Simulation summary

Formula & Space group & System & Theory & Remark & Result & expt. \\
\hline
mercury indium gallium sulfide (HgInGaS$_{4}$) & I-4 & - & Slack's formula on r²SCAN+rVV10's elastic constants & - & lattice thermal conductivity at 300 K by Slack's formula 1.7 W/(m K) & - \\
Hg4Te2SeS & I-42m & - & r²SCAN+rVV10 & - & elongation of the equilibrium shape 1; flatness of the equilibrium shape 1.19; share of the equilibrium shape on its main form of face 56 %; mean surface energy of the equilibrium shape 0.26 J/m²; formation energy of a 5 nm particle -0.101 eV per atom; sphericity of the equilibrium shape 0.92 & - \\
lanthanum nickel germanide (LaNi$_{3}$Ge$_{2}$) & P6$_{3}$/mmc & (0001) facet, spin-paired calculation & r2SCAN meta-GGA & - & surface energy 1.5 J/m2 & - \\
barium bismuth indium sulfide (Ba$_{2}$BiInS$_{5}$) & Cmc2$_{1}$ & - & the study of doping limits (r²SCAN, against HSE06's band edges) & - & n-type doping limit below the conduction-band bottom 0.43 eV & - \\
strontium scandium oxide (Sr$_{3}$Sc$_{2}$O$_{6}$) & R-3c & - & r²SCAN+rVV10 & - & formation energy -3.4 eV/atom & - \\
hafnium niobium nitride (Hf$_{5}$NbN$_{6}$) & C2/m & (10-1) facet & DFT (PBEsol) & - & work function 2.4 eV & - \\
scandium indium sulfide (ScInS$_{3}$) & Fddd & - & r²SCAN+rVV10 & - & formation energy -1.4 eV/atom & - \\
rhodium titanium sulfide (RhTi$_{15}$S$_{32}$) & R3m & - & r2SCAN meta-GGA & - & volume 20 Å³/atom & - \\
NiAs-type VP & P63/mmc & (10-11) surface & DFT (PBEsol) & - & surface energy 2.4 J/m2 & - \\
zinc ruthenium oxide (ZnRuO$_{4}$) & P2/c & zinc interstitial (Zn$_{i}$) & r2SCAN meta-GGA & may include the filling of a band & binding energy of one added Zn atom 2.14 eV; voltage for one added Zn atom 1.07 V & - \\
platinum boride (Pt$_{3}$B$_{2}$) & R-3c & (0001) facet & r2SCAN meta-GGA & - & surface energy 1.6 J/m2 & - \\
intermetallic Ti$_{2}$Co$_{3}$Sn & P-3m1 & (11-22) facet & r2SCAN meta-GGA & - & work function 4.0 eV & - \\
intermetallic WCo$_{3}$ & P-6m2 & (0001) facet & r2SCAN meta-GGA & - & surface energy 2.2 J/m2 & - \\
intermetallic IrIn$_{3}$ & Pnma & - & r2SCAN meta-GGA & - & bulk modulus 107 GPa & - \\
tetragonal pentatungsten trisilicide & - & (110) facet & BEEF-vdW, on RPBE's structures & - & adsorption energy of CO by BEEF-vdW -1.84 eV & - \\
BaNa$_{2}$O$_{6}$Si$_{2}$ & P2$_{1}$ & - & r²SCAN+rVV10 & - & volume 14 Å³/atom & volume 14.02 Å³/atom (diffraction) \\
intermetallic TmIn$_{2}$Sn & P4/mmm & - & r2SCAN meta-GGA & - & density 8.79 g/cm³; energy above competing phases 18 meV/atom; states at Fermi level 0.43 per eV per atom & - \\
BeCdSn2P4 & I-4 & - & r2SCAN meta-GGA & - & density 4.44 g/cm³; energy above competing phases 28 meV/atom; cohesive energy 3.33 eV/atom & - \\
titanium aluminum germanide (TiAlGe) & Cmcm & - & r2SCAN meta-GGA & - & density 5.20 g/cm³; energy above competing phases 46 meV/atom; cohesive energy 4.50 eV/atom; states at Fermi level 0.39 per eV per atom & - \\
palladium indium antimonide (PdInSb) & F-43m & - & r²SCAN+rVV10 & - & bulk modulus 96 GPa & - \\
strontium copper arsenide (SrCu$_{4}$As$_{2}$) & R-3m & - & RPBE & +0.49 eV and −0.43 eV on other faces & adsorption energy of H less that of O by RPBE -0.28 eV & - \\
strontium tin phosphide (SrSnP) & P4/nmm & - & r²SCAN+rVV10 & - & density 4.64 g/cm³; energy above competing phases -23 meV/atom; cohesive energy 3.87 eV/atom; states at Fermi level 0.27 per eV per atom & - \\
intermetallic Zr$_{3}$Tc$_{2}$In & P4/mmm & - & r²SCAN+rVV10 & - & elongation of the equilibrium shape 1; flatness of the equilibrium shape 1.318; share of the equilibrium shape on its main form of face 23 %; mean surface energy of the equilibrium shape 2.15 J/m²; formation energy of a 5 nm particle -0.138 eV per atom; sphericity of the equilibrium shape 0.94 & - \\
AuPd$_{5}$Te & No. 123 & - & r2SCAN meta-GGA & - & density 11.80 g/cm³; energy above competing phases 2 meV/atom; cohesive energy 3.93 eV/atom; states at Fermi level 0.46 per eV per atom & - \\
intermetallic La$_{2}$Cu$_{2}$Ga & Immm & (001) facet & RPBE & on (001), O next to La, H to Cu and La & barrier to splitting adsorbed H2O in RPBE 0.24 eV; transition-state energy for splitting H2O in RPBE -0.322 eV; energy of H2O's fragments side by side in RPBE -2.40 eV & - \\
zirconium niobium selenide (ZrNbSe$_{4}$) & P2/m & (001) facet & rev-vdW-DF2 & - & work function 5.3 eV & - \\
zirconium aluminum carbide (Zr$_{5}$Al$_{2}$C$_{3}$) & R-3m & compare: mixture & LDA against the same mixture relaxed again & - & energy in LDA above the mixture of its competing phases 13 meV per atom & - \\
cotunnite (lead chloride) & Pnma & - & r²SCAN+rVV10 & - & bulk modulus 33 GPa & bulk modulus 34 GPa \\
SrSiF$_{6}$ (strontium hexafluorosilicate) & R-3m & - & DD-r²SCANH with spin-orbit coupling & - & excess of the least direct gap over the band gap by DD-r2SCANH 0.00 eV & - \\
Ag2MgGeTe4 & I-4 & (121) surface & r²SCAN+rVV10 & - & surface energy 0.5 J/m2 & - \\
CGeNdOs$_{2}$ & Cmcm & - & r2SCAN meta-GGA & 4f moments left out & magnetic moment 0.0 μB/atom & - \\
triclinic strontium pyrovanadate & - & sulfur interstitial defect (S$_{i}$) & r2SCAN meta-GGA & - & binding energy of one added S atom -1.68 eV; volume that one added S atom takes up 18.5 Å³; change of the cell's net moment with one S atom added 0.00 μB & - \\